1. Mg3Zn5S7Se [P3m1, #156], (11-20) in-plane biaxial strain of -1%: GGA-PBEsol volume 20.6 Å³/atom
2. La2ScAlO6 [Fm-3m]: MACE-MPA-0 (machine-learned potential) Hill-averaged shear modulus G_H 90.94 GPa, Young's modulus E in the Hill approximation 233.2 GPa, elastic stiffness c11 327.5 GPa, elastic stiffness c12 104.3 GPa, elastic stiffness c44 79.30 GPa, Poisson's ratio ν_H in the Hill approximation 0.282
3. Mg3CdO4 [P2/m, #10]: GGA-PBE calculated VBM–CBM gap 1.83 eV
4. Ga3Te2S [P-3m1], P3m1 order with 17% unlike pairs: r²SCAN calculated VBM–CBM gap 0.00 eV
5. CuAl [Pm-3m]: DFT-LDA mean density of states in a window of roughly ±0.2 eV centred on E_F 0.303 states/eV per atom, mean carrier speed at the Fermi energy 9.158 10⁵ m/s
6. carbon (C) [R-3, #148]: PET-OMat-S (machine-learned potential) bulk modulus K 352 GPa [experimental value: C (diamond): bulk modulus 443 GPa (isothermal)]
7. Ti2V3Mo3 [Pmm2, #25]: GGA-PBE volume 15.1 Å³/atom
8. wurtzite SiGe [P63mc], -1.2% uniaxial strain along [0001]: GFN1-xTB (tight binding) elastic strain energy 1.426 meV atom⁻¹, uniaxial stress (+ tensile, − compressive) -1.645 GPa
9. Sc2AlN3 [Immm]: DFT-LDA hole effective mass m_h* harmonically averaged over directions 0.399 m0
10. rock-salt InN [Fm-3m]: GGA-PBE volume 13.0 Å³/atom [experimental value: InN (P63mc): volume 15.39 Å³/atom (diffraction)]
11. WMoAl10 [P312, #149], -0.5% uniaxial strain parallel to [11-20]: GGA-PBE a-axis lattice constant 4.913 Å, c 8.893 Å, D_calc 4.924 g/cm^3, mean distance to the closest neighbouring atom 2.754 Å, d_min(Mo–first shell) 2.749 Å, longest Mo bond length in the first coordination shell 2.843 Å
12. Mo [Im-3m]: SevenNet-l3i5 (machine-learned potential) bulk modulus K 272 GPa [experimental value: bulk modulus 272.5 GPa (298 K, isothermal)]